Calculated properties

CoNiGeSi (space group Pmc2₁, No. 26), (110) slab, 8.4 Å thin film by DFT (PBEsol) -> surface energy per unit area 1.8 J m-2
AlTaO₄ (aluminum tantalate) (space group P2/c, No. 13), (001) slab, 7.3 Å thin film by HSE06@PBE -> computed Eg^dir 4.857 eV
ordered Si₀.₅Sn₀.₅ (space group P3m1, No. 156), bismuth at the tin position (Bi(Sn)) (site 1 of 3), 1 out of 12 by AM05 -> substitutional energy 1.0 eV
Bi₂Se₃ (bismuth selenide), two-dimensional structure by PBE+D3(BJ) -> CBM depth below vacuum 5.0 eV
ordered Mg₀.₅Hg₀.₅Se₀.₅Te₀.₅ (space group R3m, No. 160), neutral hydrogen interstitial (Hᵢ), 28-atom cell, μi = μi(pure element) by r²SCAN+D4 (remark: doubtful: it includes the strain energy of another functional's geometry) -> E_f 1.5 eV
CaMgTe2 (space group P3m1), (11-20) surface, 7.1 Å film by HSE06 hybrid DFT -> CBM depth below vacuum 2.6 eV
SnTe (tin telluride) (space group R-3m, No. 166), two-dimensional structure, 3-layer-thick film by HSEsol -> computed Eg^dir 0.237 eV; vs experiment: SnTe (ferroelectric distorted rock salt, 1 unit cell thick, Fm-3m): band gap = 1.5 eV (few layers, film, 0.63 nm, (001) face, 4.7 K, scanning tunneling spectroscopy)
CuAsS, (001) film, about 11 Å thick, with Bi for the outermost As by r2SCAN meta-GGA -> near-Fermi-level density of states (DOS, window half-width ≈ 0.2 eV) 0.362 states/eV per atom
CoPtNi (space group P4/nmm, No. 129), (100) slab, 5.3 Å thin film by DFT (PBEsol) -> average nearest-neighbour interatomic distance 2.422 Å, distance between the top and bottom atomic planes of the slab 4.864 Å, minimum interatomic distance 2.325 Å
ordered Ta₀.₈Nb₀.₂C (space group R-3m, No. 166) by r2SCAN meta-GGA -> formation energy per atom -0.7 eV/atom
CuO (space group P42/mmc) by DFT (PBEsol) -> near-Fermi-level density of states (DOS, window half-width ≈ 0.2 eV) 0.559 states/eV per atom, mean Fermi velocity ⟨vF⟩ 2.970 10⁵ m/s
ordered Zr₂In₀.₅Al₀.₅N (space group P-6m2, No. 187), ε_biaxial = -2%, strain plane (0001) by DFT (PBEsol) -> unit-cell parameter a 3.181 Å, cell parameter along the c axis 14.78 Å